Simulation summary

Q: What does WC give for YCu<sub>3</sub>P<sub>2</sub> in #164?
A: The DOS near E<sub>F</sub> (about ±0.2 eV) is 0.087 states/eV per atom.

Q: What does DFT (PBEsol) give for Zr<sub>3</sub>Sc<sub>3</sub>Ru<sub>2</sub>Pd<sub>4</sub> in #139?
A: The formation energy per atom is -0.73 eV atom⁻¹.

Task: estimate the DFT-LDA result for AlN in Fm-3m.
Answer: theoretical direct band gap 6.001 eV
Measurements on AlN (F-43m) find a smallest direct gap of 5.93 eV (film, spectroscopic ellipsometry).

Task: estimate the DFT (PBEsol) result for magnesium tin nitride (MgSnN<sub>2</sub>) in #122.
Answer: m<sub>e</sub>* 0.13 m_0

Task: estimate the DFT-LDA result for Ca<sub>3</sub>Zn<sub>3</sub>BiSb<sub>2</sub>H<sub>3</sub> in #146.
Answer: hole effective mass (harmonic mean over directions) 0.157 m_0, Hill shear modulus 34.04 GPa, Young's modulus (Voigt–Reuss–Hill average) 84.53 GPa, ω<sub>max</sub>(Γ) of the simulation cell 1459 cm⁻¹, energy relative to the composition-weighted average of CaZnSbH and CaZnBiH in their P3m1 forms 0.788 meV per atom and Poisson's ratio ν<sub>H</sub> in the Hill approximation 0.241

Q: What does DFT (PBEsol) give for Ta<sub>4</sub>Zr<sub>2</sub>C<sub>3</sub> in #156?
A: The formation energy per atom is -0.61 eV atom⁻¹.

Task: estimate the GFN1-xTB (tight binding) result for Pb<sub>3</sub>SnSe<sub>4</sub> in #166 (remark: without LO-TO splitting).
Answer: highest optical phonon frequency at Γ 202 cm⁻¹

Task: estimate the HSE06 hybrid DFT result for ordered CuGa<sub>0.5</sub>Al<sub>0.5</sub>SeS in #1.
Answer: crystal density 4.545 g/cm3, average nearest-neighbor distance ⟨d<sub>NN</sub>⟩ 2.318 Å, lattice parameter along the a axis 5.498 Å, lattice constant b 5.500 Å, c-axis lattice parameter 6.615 Å and Se–neighbour distance averaged over the 4 closest atoms 2.430 Å

Q: What does G0W0+BSE give for Ba<sub>2</sub>CdH<sub>6</sub> in #225?
A: The refractive index n at 589 nm with electron-hole interaction is 2.413.

Q: What does LAK give for ordered MgSe<sub>0.5</sub>Te<sub>0.5</sub> in #166 (ε = +1% along [1-100], all other strain components zero)?
A: The theoretical direct band gap is 1.847 eV.

Q: What does DFT (PBEsol) give for LuZnPO in #166 (-0.8% axial strain in the [1-100] direction)?
A: The theoretical direct band gap is 0.919 eV.

Task: estimate the r2SCAN meta-GGA result for LaScNi<sub>2</sub>Sn<sub>2</sub> in #164 (pressure: 3 GPa).
Answer: atomic volume 20.3 Å^3/atom

Q: What does DFT (PBEsol) give for ordered Mg<sub>0.5</sub>Zn<sub>0.5</sub>S<sub>0.75</sub>Te<sub>0.25</sub> in #38 (-1.2% axial strain in the [010] direction) (remark: without LO-TO splitting)?
A: The highest optical phonon frequency at Γ is 385 cm⁻¹.

Q: What does PBEsol+DMFT give for RbCrS<sub>2</sub> in #160 (biaxial ε<sub>∥</sub> = +1%, (10-10) plane)?
A: The maximum dynamically screened moment of a d shell in the paramagnetic state is 3.160 Bohr magnetons and the max. d-shell μ<sub>inst</sub> is 3.358 Bohr magnetons.

Task: estimate the SevenNet-l3i5 (machine-learned potential) result for ScTi in #187 (SL with (m, n) = (1, 1)).
Answer: Hill shear modulus 27.59 GPa, Young's modulus (Voigt–Reuss–Hill average) 75.25 GPa, ω<sub>max</sub>(Γ) of the simulation cell 135.4 cm⁻¹, Poisson's ratio ν<sub>H</sub> in the Hill approximation 0.364, longitudinal sound speed in the polycrystalline material 5.857 km s⁻¹ and transverse wave speed c<sub>T</sub> in a polycrystalline solid 2.711 km s⁻¹

Q: What does SCAN+rVV10 give for Sc2RuCo3 in R-3m?
A: The DOS near E<sub>F</sub> (about ±0.2 eV) is 0.756 states/eV per atom, the spin polarization near E<sub>F</sub> is -26.46 % and the maximum site-projected spin moment is 1.523 Bohr magnetons.

Q: What does HSE06 hybrid DFT give for Ti<sub>3</sub>Ru<sub>2</sub>Ga in #123 (cell parameters taken from Ti<sub>3</sub>Fe<sub>2</sub>Ga)?
A: The DOS near E<sub>F</sub> (about ±0.2 eV) is 0.256 states/eV per atom.

Q: What does HSE06 hybrid DFT give for Zn<sub>4</sub>OS<sub>3</sub> in #31?
A: The theoretical band gap is 2.93 eV.

Q: What does PET-OMat-S (machine-learned potential) give for ThCr2Si2-type GdIr<sub>2</sub>Si<sub>2</sub> (biaxial ε<sub>∥</sub> = +1%, (001) plane)?
A: The atomic volume is 17.1 Å^3/atom.

Q: What does rVV10 give for ZrPtSe2Te2 in P3m1?
A: The frequency of the lowest Γ-point optical mode (negative values denote imaginary frequencies) is 27.32 cm⁻¹.

Q: What does DFT (PBEsol) give for SrMgInZn in #160?
A: The bulk modulus K is 35 GPa.

Q: What does r2SCAN meta-GGA give for Pb<sub>4</sub>CGe<sub>3</sub> in #115 (+3% equibiaxial strain in (001), other strain components zero)?
A: The theoretical band gap is 0.00 eV.

Task: estimate the DFT (PBEsol) result for ordered Mg<sub>0.25</sub>Cd<sub>0.25</sub>Hg<sub>0.5</sub>Te in #121.
Answer: theoretical band gap 0.28 eV

Q: What does DFT (PBEsol) give for beryllium oxide (BeO) in #176 (remark: without LO-TO splitting)?
A: The highest optical phonon frequency at Γ is 1046 cm⁻¹.
Experimentally, BeO (bromellite, P63mc) has a highest zone-centre phonon of 1097 cm⁻¹ (Raman).